Calculated properties

## copper indium oxide (CuInO2) in R3m
DFT-PBEsol results
electronic DOS in a window of about ±0.2 eV centered on the Fermi energy: 0.382 states/eV per atom
average electron speed at the Fermi level: 1.916 10⁵ m/s

## cubic CsGeI3 in Pm-3m
PBE+D3 results
enthalpy of formation: -1.15 eV/atom

## niobium diselenide (NbSe2), 2D slab, biaxial in-plane strain ε = +0.75%
GFN1-xTB (tight binding) results
wavenumber of the lowest-lying optical phonon at the Brillouin zone centre (negative if imaginary): 109.9 1/cm

## SnGe3SSe3 in Pm, pressure: 1 GPa
rev-vdW-DF2 results
harmonic average of the effective mass of holes over crystal directions: 0.290 m_e

## zinc silicon nitride (ZnSiN2) in P-6m2, lattice parameters set to ZnGeN2 values
LAK results
electronic DOS in a window of about ±0.2 eV centered on the Fermi energy: 0.320 states/eV per atom
average electron speed at the Fermi level: 4.071 10⁵ m/s

## double perovskite BYNO
DFT (r2SCAN) results
wavenumber of the lowest-lying optical phonon at the Brillouin zone centre (negative if imaginary): -78.39 1/cm
ε∞ (isotropic average): 4.429
orientationally averaged refractive index in the long-wavelength limit: 2.104
double refraction (ne − no): 0.000

## CuZn2ScSe4 in I-42m, -1% biaxial strain in the (001) plane
PET-OMAD-S (machine-learned potential) results
mean atomic volume: 22.9 Å^3/atom

## tantalum monocarbide (TaC) in F-43m
MACE-MPA-0 (machine-learned potential) results
G_VRH: 35.25 GPa
Young's modulus E in the Hill approximation: 98.39 GPa
relative energy (rocksalt phase = 0): 548.8 meV per atom
measured: TaC (B1, Fm-3m): shear modulus = 220 GPa (300 K); TaC (Fm-3m): Young's modulus = 560 GPa

## TaMo2ReS8 in Pmm2
rev-vdW-DF2 results
enthalpy of formation: -1.03 eV/atom

## MoSSe in P-6m2
HSE06@PBE results
computed electronic band gap: 1.18 eV
measured: MoSSe (P3m1): band gap = 1.96 eV (film, 1 layer, 13 K, scanning tunnelling spectroscopy)

## Mg2PbAsBr3 in P4/mmm, lattice parameters set to Mg2PbPBr3 values
DFT (LDA) results
average nearest-neighbor distance ⟨dNN⟩: 2.806 angstrom
⟨dNN⟩ (As site, 6-fold coordination): 2.811 angstrom

## Na2LiSbO4 in P-6m2
DFT-PBE results
enthalpy of formation: -1.27 eV/atom

## GaAlO3 in R-3
DFT-PBEsol results
unit-cell parameter a: 4.887 angstrom
lattice constant c: 13.26 angstrom
D_calc: 5.258 g cm⁻³
average nearest-neighbor distance ⟨dNN⟩: 1.884 angstrom

## In7AlN8 in Pm, (001) plane strained biaxially by -1%
DFT (r2SCAN) results
E_strain: 2.859 meV per atom
direction-averaged in-plane stress σip (positive for tension): -2.871 GPa

## BiTaSe4, 2D slab
DFT-PBEsol results
electronic DOS in a window of about ±0.2 eV centered on the Fermi energy: 0.300 states/eV per atom

## w-boron nitride, -1% [0001] uniaxial strain
DFT-PBEsol results
unit-cell parameter a: 2.544 angstrom
lattice constant c: 4.163 angstrom
D_calc: 3.532 g cm⁻³
average nearest-neighbor distance ⟨dNN⟩: 1.559 angstrom
shortest N–X distance (X in the first shell): 1.559 angstrom
maximum first-shell N–neighbour separation r_max: 1.560 angstrom
measured: unstrained BN (w-BN, P63mc): a = 2.55, c = 4.213 Å (298 K, X-ray structural analysis); unstrained BN (wurtzite, P63mc): density = 3.48 g/cm³ (300 K)

## NaSrIn3P4 in P-43m, (001) in-plane biaxial strain of +3%, no out-of-plane cell relaxation
DFT-PBE results
E_strain: 14.52 meV per atom
direction-averaged in-plane stress σip (positive for tension): 2.562 GPa

## titanium mononitride (TiN)
DFT-PBEsol results
mean atomic volume: 9.3 Å^3/atom
measured: volume = 9.51 Å³/atom (diffraction)

## MoAl in R-3m, on the lattice of TiAl
DFT (LDA) results
electronic DOS in a window of about ±0.2 eV centered on the Fermi energy: 0.655 states/eV per atom
average electron speed at the Fermi level: 5.875 10⁵ m/s

## Ta2Nb3P5 in C2/m
DFT-PBEsol results
electronic DOS in a window of about ±0.2 eV centered on the Fermi energy: 0.617 states/eV per atom

## CrTi3ZrN5 in I4mm, (001) plane strained biaxially by -2.4%
DFT-PBEsol results
magnetic moment per atom: 0.22 μB/atom

## HfW3C2 in P63/mmc
vdW-DF-cx results
remark: without LO-TO splitting
highest phonon wavenumber at q = 0 (without LO–TO splitting): 687 1/cm

## KHgCl3 in Pm-3m, lattice parameters set to KCdCl3 values
DFT-PBEsol results
computed electronic band gap: 0.00 eV

## tungsten phosphide (WP) in P-6m2
DFT-PBE results
remark: without LO-TO splitting
highest phonon wavenumber at q = 0 (without LO–TO splitting): 392 1/cm